At the RPBE level, the (111) surface of LaRu2B2 (space group Fddd) shows an adsorption energy of O by RPBE of -1.54 eV.
At the r²SCAN, for its lowest face level, BaMn2P2 (space group I4/mmm) shows a surface energy of 0.70 J/m² and an ionisation energy of the face of 1.17 eV.
At the r2SCAN level, Y4Rh7As6(111) (space group Im-3m) shows a surface energy of 1.25 J/m2.
At the an optimally tuned hybrid with spin-orbit coupling level, Ag2GeO3 (space group P2_12_12_1) shows a theoretical band gap of 2.31 eV. When Ag2GeO3 (phase not stated) is measured, the band gap is 1.8 eV.
According to r²SCAN+rVV10, Er3NiGaS7 (space group P6_3) (remark: 4f moments left out) has a magnetic moment of 0.00 μB/atom.
According to r2SCAN, Cu2MnTe2 (space group F-43m) has an energy of the cheapest swap of two unlike atoms of 0.30 eV.
According to r²SCAN+rVV10, Ca2SeS (space group P-4m2) has a formation energy of -2.06 eV/atom.
According to r2SCAN, Pt8Pb (space group C2/m) (spin-paired calculation) has a volume of 16.3 Å³/atom.
At the PBEsol level, Sr2La2O5 (space group Cmcm) shows a formation energy of -3.12 eV/atom.
According to a hybrid's calculation of manganese's light (HSE06 ΔSCF on r²SCAN+U's structure, scaled to measurement), CdInBr3 (space group Pnma) has an energy of Mn²⁺'s emission of 1.966 eV.
At the PBEsol level, Pt5Ge2(100) (space group C2/c) shows a surface energy of 1.23 J/m2.
At the the study of a defect in DD-RSH-CAM (with r²SCAN+rVV10's lattice and size correction) level, the Sn(i) defect in SnO (space group Pmn2_1) shows a defect's donor level by DD-RSH-CAM, below the conduction-band bottom of 1.43 eV.
At the LDA level, MgZrN2 (space group I4_1/amd) shows a magnetic moment of 0.00 μB/atom.
At the PBEsol level, ScPt2In2 (space group P-3m1) shows a density of 11.22 g/cm³, an energy above competing phases of 2 meV/atom and a states at Fermi level of 0.29 per eV per atom.
At the r2SCAN level, Sr2YSbO6 (space group P21/c) shows a bulk modulus of 145 GPa.
According to r²SCAN+rVV10, the (100) surface of rock-salt TaC (space group Fm-3m) has a work function of 3.68 eV. As measured, TaC (Fm-3m) has a work function of 3.7 eV (vacuum work function).
According to r2SCAN, VAlB (space group Cmcm) has a formation energy of -0.58 eV/atom.
According to HSE06, zinc-blende CdTe (space group F-43m) has a theoretical band gap of 1.49 eV. Measurements on it find a band gap of 1.45 eV (298 K).
At the r2SCAN level, ErMgAu(21-30) (space group P-62m) shows a surface energy of 1.23 J/m2.
At the r2SCAN level, Y2NbCo2 (space group Immm) shows a magnetic moment of 0.00 μB/atom.
At the r2SCAN level, Mg4Rh7As6 (space group Im-3m) shows a bulk modulus of 149 GPa.
According to HSE06, orthorhombic LaInO3 (space group Pnma) has a theoretical band gap of 4.31 eV.
At the r²SCAN+rVV10 level, Ag2InGaO4 (space group P2/m) shows a formation energy of -1.34 eV/atom.
According to r²SCANh, Ba16Te7SO40 (space group P-1) has a theoretical band gap with spin-orbit coupling of 3.77 eV, a density of 6.33 g/cm³ and an energy above competing phases of 124 meV/atom.
At the DD-RSH-CAM with spin-orbit coupling level, Ga2Si2O7 (space group P2_1/c) shows a theoretical excess of the least direct gap over the band gap by DD-RSH-CAM of 0.03 eV.
According to HSE06, Gd(OH)S (space group P2_1/m) has a theoretical band gap of 3.71 eV.
According to r2SCAN, NdMg12 (space group I4/mmm) has a bulk modulus of 41 GPa.
At the r2SCAN level, Mn3SnC (space group Pm-3m) shows a density of 7.17 g/cm³, an energy above competing phases of -27 meV/atom, a cohesive energy of 4.21 eV/atom and a states at Fermi level of 0.77 per eV per atom.
According to r2SCAN, Nb2Tc (space group I4/mmm) has a formation energy of -0.32 eV/atom.
At the r2SCAN level, Ta3Ga2(211) (space group P4/mbm) (remark: on (211), next to Ga and Ta) shows a barrier to splitting adsorbed N2 in r2SCAN of 0.81 eV.
According to the study of adsorption in HSE06+D4 (starting from r²SCAN's structures), HfGe2(021) (space group Cmcm) has an adsorption energy of H by HSE06+D4 of -0.21 eV, an adsorption energy of S by HSE06+D4 of -2.13 eV and an adsorption energy of H less that of S by HSE06+D4 of 1.91 eV.
At the r2SCAN level, MnZr2N3 (space group Immm) shows a volume of 11.1 Å³/atom.